* cubic Ca$_{3}$AsN: DFT (PBE) volume 21.6 Å3/atom; vs experimental value: Ca3AsN (Pnma): volume 21.45 Å³/atom (diffraction)
* PrMn$_{3}$Te$_{2}$O$_{12}$ (P1): DFT (r2SCAN) volume 12.3 Å3/atom
* Tl$_{2}$SnF$_{6}$ (P$\bar{3}$m1): hybrid DFT (HSE06) volume 18.1 Å3/atom
* CsCdI$_{3}$ (Pnma): r²SCAN+rVV10 volume 40.9 Å3/atom